In the lab, CdI2 (P-3m1) shows a band gap of 3.48 eV (an indirect gap, at 77 K, by optical absorption, on a single crystal). Within HSE, 2H-CdI2 [P-3m1] is found to have a computed band gap Eg of 3.17 eV.

YNbO4 (yttrium niobium oxide) [P21, No. 4] (+1.5% strain applied along the [001] axis) was studied in MACE-MPA-0 (machine-learned potential), where its E_strained − E_unstrained equals 1.730 meV per atom and its uniaxial stress (tension positive) equals 2.979 GPa.

Within PET-OMat-S (machine-learned potential), CaMn2Se3 [P-3m1] (remark: not the ground state) is found to have an enthalpy of formation of -0.89 eV per atom.

Within GGA-PBEsol, Al5In3P2As2Sb4 [Cm, No. 8] is found to have a V/N of 27.0 Å³ per atom.

Within r²SCAN, In3GaO6 (indium gallium oxide) [R3, No. 146] ((0001)-plane biaxial strain: -1%) is found to have a V/N of 11.8 Å³ per atom.

AlB2PAs2 [P3m1, No. 156] was studied in r²SCAN, where its hole effective mass (harmonic mean over directions) equals 0.299 m_e.

As measured, Mg0.5Zn0.5O (alloy) has a band gap of 4.5 eV (film, metastable solid solution). MgZnO2 (magnesium zinc oxide) [P3m1, No. 156] (+2% biaxial (0001) strain at constant perpendicular cell length) was studied in PBEsol+D3, where its computed band gap Eg equals 1.75 eV.

Within GGA-PBE, Ga2TeS [Fmmm, No. 69] (pressure: 4 GPa) is found to have a computed band gap Eg of 0.00 eV.

intermetallic Ta2NbAl9 [Fmmm, No. 69] (+1.6% strain applied along the [001] axis) was studied in LAK, where its DOS near EF (about ±0.4 eV) equals 0.148 states/eV per atom.

SiGe [P63/mmc, No. 194] was studied in r²SCAN (remark: doubtful: it includes the strain energy of another functional's geometry), where its energy difference ΔE with respect to the P63mc phase equals 435.4 meV per atom.

When unstrained Se (P3121) is measured, the band gap is 1.74 eV. gray selenium (Se) (+1.6% strain applied along the [11-20] axis) was studied in PBE+D4, where its computed band gap Eg equals 0.49 eV.

Ag2AlSn [P-6m2] was studied in DFT-LDA, where its V/N equals 19.8 Å³ per atom.

Li2BiNbO6 (lithium bismuth niobium oxide) [R-3, No. 148] was studied in GGA-PBEsol, where its bulk elastic modulus equals 128 GPa.

Experiment gives Li2S (Fm-3m) a volume of 15.62 Å³/atom (diffraction). Li2S [P42/mnm] was studied in rev-vdW-DF2, where its V/N equals 18.1 Å³ per atom.

WMoSe3Te [P3m1, No. 156] ((0001)-plane biaxial strain: +0.8%) was studied in rev-vdW-DF2, where its E_strained − E_unstrained equals 1.643 meV per atom and its mean in-plane stress (negative in compression) equals 1.568 GPa.

Within vdW-DF2, HfPtSe4 (hafnium platinum selenide) [P2/m, No. 10] (remark: doubtful: the gap is so narrow that the bands may be inverted) is found to have a hole effective mass (harmonic mean over directions) of 0.428 m_e.

Within PET-OMAD-S (machine-learned potential), MgCdAsCl [P-6m2, No. 187] is found to have an enthalpy of formation of -0.66 eV per atom.

In experiments on YNi3 (R-3m), the ordered moment is 0.073 μB (for Ni, neutron diffraction). intermetallic YNi3 [Pm-3m, No. 221] was studied in AM05, where its DOS near EF (about ±0.2 eV) equals 0.978 states/eV per atom, its mean carrier speed at the Fermi energy equals 2.243 10⁵ m/s and its maximum site-projected spin moment equals 0.194 μ_B.

MoSi2-type Ti2Zn [I4/mmm] was studied in GGA-PBE, where its V/N equals 16.3 Å³ per atom.

Within DFT-LDA, InAl4As4Sb [Imm2, No. 44] (+2.4% uniaxial deformation along [100], cell otherwise fixed) is found to have a hole effective mass (harmonic mean over directions) of 0.166 m_e, an E_strained − E_unstrained of 5.145 meV per atom and a uniaxial stress (tension positive) of 2.773 GPa.

Within HSE06@PBE, CO2 [Ima2, No. 46] ((010)-plane biaxial strain: +2%) is found to have a computed band gap Eg of 9.23 eV.

Within PET-OMAD-S (machine-learned potential), TaNbN2 [Imm2] is found to have a polycrystalline shear modulus in the Voigt-Reuss-Hill approximation of 193.9 GPa, a Hill Young's modulus EH of 479.8 GPa, a Poisson's ratio (Voigt–Reuss–Hill average) of 0.237, a longitudinal sound velocity vl (polycrystalline) of 6.923 km s⁻¹, a shear sound speed (polycrystalline) of 4.064 km s⁻¹ and a Debye temperature from elastic constants of 609.2 K.

Within GGA-PBEsol, NbFeSb [F-43m] is found to have an enthalpy of formation of -0.42 eV per atom.

Measurements on HfN (Fm-3m) find a volume of 11.53 Å³/atom (diffraction). Within GGA-PBEsol, WC-type HfN is found to have a V/N of 11.7 Å³ per atom.

In the lab, unstrained Fe0.25Ni0.75 (Pm-3m) shows a saturation moment per atom of 1.22 μB (single crystal, 300 K, atomically ordered, volume magnetization). intermetallic Ni3Fe [Pmmn, No. 59] ([100]–[001] shear strain: +4.5%) was studied in r²SCAN, where its net spin moment equals 1.25 Bohr magnetons per atom.

Pt3NiGeSi3 [Pm, No. 6] was studied in r²SCAN (remark: doubtful: it includes the strain energy of another functional's geometry), where its enthalpy of formation equals -0.59 eV per atom.

Zr2NO [R-3m, No. 166] (pressure: 7.5 GPa) was studied in GGA-PBEsol, where its DOS near EF (about ±0.2 eV) equals 0.375 states/eV per atom and its mean carrier speed at the Fermi energy equals 7.633 10⁵ m/s.

Experiment gives Nb2O5 (phase not stated) a formation enthalpy of -462.96 kcal/mol (298 K). Nb2O5 (niobium oxide) [Pbam, No. 55] was studied in PBE+D2 (remark: doubtful: it includes the strain energy of another functional's geometry), where its enthalpy of formation equals -2.58 eV per atom.

AuIn2Sn2Sb (gold indium tin antimonide) [R3m, No. 160] ((0001)-plane biaxial strain: +2.4%) was studied in rev-vdW-DF2 (remark: doubtful), where its E_strained − E_unstrained equals 3.832 meV per atom.

Within PBEsol+U, HfGeSi2O8 [Immm] is found to have a lowest optical phonon frequency at Γ (imaginary shown as negative) of 43.46 cm⁻¹.

NbRe3S4Te4 [R3m, No. 160] was studied in PET-MAD-S 1.6 (machine-learned potential), where its V/N equals 22.1 Å³ per atom.

Within PBE+D3(BJ), Sn2S3Se [P3m1, No. 156] ((0001)-plane biaxial strain: -1%) (remark: doubtful: the gap is so narrow that the bands may be inverted) is found to have a hole effective mass (harmonic mean over directions) of 0.554 m_e.